DFT results

## Tl2Se in P-3m1
MACE-MPA-0 (machine-learned potential) results
volume per atom: 35.3 Å³/atom

## tetragonal MgHfNbAg in P4mm
TM results
volume per atom: 18.8 Å³/atom

## hexagonal VSe in P63/mmc, biaxially strained by -2% in the (0001) plane
DFT (PBEsol) results
remark: not the ground state
volume per atom: 16.3 Å³/atom
experiment: unstrained VSe (P63/mmc): volume 16.59 Å³/atom (diffraction)

## tetragonal W5TaNi2 in P-4m2
EAM (force field) results
volume per atom: 15.6 Å³/atom

## NiAgGa4 in P4/mmm, -2% uniaxial strain along [001]
BEEF-vdW results
volume per atom: 18.1 Å³/atom

## tetragonal Gd2Pt5Si2 in P4/mmm
hybrid DFT (HSE06) results
volume per atom: 17.3 Å³/atom

## tetragonal Pt4AuNi5 in P4/mmm
EAM (force field) results
volume per atom: 12.9 Å³/atom

## Pu2Pt2Sn in P4/mbm
DFT (PBEsol) results
volume per atom: 21.5 Å³/atom